Calculated properties

Task: estimate the r2SCAN meta-GGA result for tetragonal Al4Nb2Lu in I4/mmm, tetragonal (+1% biaxial strain in the (001) plane).
Answer: strain along the (001) plane normal -0.623 %

Q: What does optB88-vdW give for Sr6Pt2Au in P-31m (-2.4% biaxial strain in the (0001) plane)?
A: The volume per atom is 37.1 Å^3/atom.

Task: estimate the DFT-LDA result for rhombohedral Pb3HgSe2Te2 in R3m, rhombohedral.
Answer: calculated lowest direct band-gap energy E_dir 1.004 eV

Q: What does vdW-DF3-opt2 give for hexagonal Bi2GaTi3Zr3 in P-62m, hexagonal (+2.4% biaxial strain in the (0001) plane)?
A: The density of states within about 0.2 eV of the Fermi energy is 0.466 states/eV per atom.

Task: estimate the optB88-vdW result for hexagonal ordered TaRhGa0.5Al0.5 in P-6m2, hexagonal (remark: doubtful: it includes the strain energy of another functional's geometry).
Answer: formation enthalpy -0.53 eV atom⁻¹

Task: estimate the r2SCAN meta-GGA result for HgZnSTe in R3m.
Answer: formation enthalpy -0.43 eV atom⁻¹

Q: What does DFT (PBEsol) give for Cu2ZnGeS2Te2 in C2?
A: The isotropic shear modulus μ (Hill approximation) is 29.20 GPa, the Young's modulus (Voigt–Reuss–Hill average) is 76.69 GPa, the ν_VRH is 0.313, the polycrystalline longitudinal elastic wave velocity vl is 4.415 km s⁻¹, the shear sound speed (polycrystalline) is 2.303 km s⁻¹ and the Debye temperature from elastic wave velocities is 273.6 K.

Task: estimate the DFT (PBEsol) result for tetragonal Sc2Sr2O5 in P4/mmm, tetragonal (-2.25% biaxial strain in the (100) plane, other dimensions held).
Answer: elastic strain energy 11.73 meV atom⁻¹ and average in-plane normal stress (+ tensile, − compressive) -6.004 GPa

Task: estimate the LAK result for Hf5Ta in P-62m.
Answer: density of states within about 0.2 eV of the Fermi energy 0.945 states/eV per atom

Q: What does MS-PBEl give for tetragonal PtCoTi6 in I4/mmm, tetragonal (+2% biaxial strain in the (001) plane)?
A: The calculated energy band gap is 0.00 eV.

Task: estimate the r2SCAN meta-GGA result for monoclinic Y5LaAs6 in C2/m, monoclinic.
Answer: volume per atom 25.5 Å^3/atom

Q: What does HSE06+D3(BJ) give for monoclinic ordered Hf0.5Zr0.5VSe4 in P2/m, monoclinic (at 3 GPa)?
A: The magnetization M is 0.17 Bohr magnetons per atom.

Task: estimate the HSE06 hybrid DFT result for Al4SiC4 in P63mc (at 4.5 GPa).
Answer: me* 0.33 m₀

Task: estimate the DFT (PBEsol) result for SnGe4Se3Te2 in I4mm (+1% biaxial strain in the (110) plane).
Answer: elastic strain energy 1.845 meV atom⁻¹ and average in-plane normal stress (+ tensile, − compressive) 1.248 GPa

Task: estimate the DFT (PBEsol) result for monoclinic MnCa2S3 in C2/m, monoclinic (remark: doubtful).
Answer: harmonic mean of the directional hole effective masses 0.978 m₀

Q: What does optB86b-vdW give for orthorhombic CuMo in Pmma, orthorhombic?
A: The density of states within about 0.2 eV of the Fermi energy is 0.745 states/eV per atom and the mean Fermi velocity ⟨vF⟩ is 3.776 10⁵ m/s.

Q: What does HSE06 hybrid DFT give for infinite-layer CuSrO2?
A: The density of states within about 0.2 eV of the Fermi energy is 0.140 states/eV per atom.

Q: What does SevenNet-0+D3(BJ) (machine-learned potential) give for rhombohedral H4GeNBr3 in R3, rhombohedral?
A: The isotropic shear modulus μ (Hill approximation) is 3.50 GPa, the Young's modulus (Voigt–Reuss–Hill average) is 9.63 GPa, the elastic stiffness constant C11 is 22.94 GPa, the elastic stiffness constant C12 is 14.28 GPa, the elastic stiffness constant C13 is 7.97 GPa and the elastic stiffness constant C33 is 14.62 GPa.

Q: What does r2SCAN meta-GGA give for trigonal ordered ReSe1.25Te0.75 in P3m1, trigonal (remark: doubtful: it includes the strain energy of another functional's geometry)?
A: The formation enthalpy is 0.00 eV atom⁻¹.

Q: What does r2SCAN meta-GGA give for Cd5HgS4Se2 in P3m1?
A: The me* is 0.11 m₀.

Q: What does DFT-LDA give for beta-manganese(IV) oxide in P42/mnm, tetragonal (+1.5% biaxial strain in the (001) plane, other dimensions held)?
A: The density of states within about 0.2 eV of the Fermi energy is 0.261 states/eV per atom and the highest spin moment of any atom is 2.637 μ_B.
As measured, unstrained MnO2 (P42/mnm) has an ordered moment of 2.34 μB (for Mn).

Task: estimate the HSE12s result for cubic CoIrMnGe in F-43m, cubic (remark: without LO-TO splitting).
Answer: highest Γ-point phonon frequency 255 cm-1

Q: What does HSE06 hybrid DFT give for orthorhombic CoZrHf2 in Cmc21, orthorhombic?
A: The volume per atom is 19.5 Å^3/atom.

Task: estimate the DFT (PBEsol) result for trigonal Ga2NSb in P3m1, trigonal (at 10 GPa).
Answer: frequency of the lowest Γ-point optical mode (negative values denote imaginary frequencies) 35.16 cm-1